First-principles data

We ran DFT (LDA) on MgScAgTl (F-43m, #216) and found that its atomic volume is 19.2 A^3/atom.
We ran PET-MAD-S 1.6+D3(BJ) (machine-learned potential) on ScInN2 (I4_1/amd, #141) and found that its atomic volume is 11.8 A^3/atom.
We ran DFT-PBEsol on GeTiO3 (P4mm, #99) and found that its atomic volume is 12.3 A^3/atom.
We ran SevenNet-l3i5 (machine-learned potential) on ZrSi2 (Cmcm) (-1% biaxial strain in the (001) plane) and found that its atomic volume is 16.7 A^3/atom. In experiments on unstrained ZrSi2 (Cmcm), the volume is 16.71 Å³/atom (diffraction).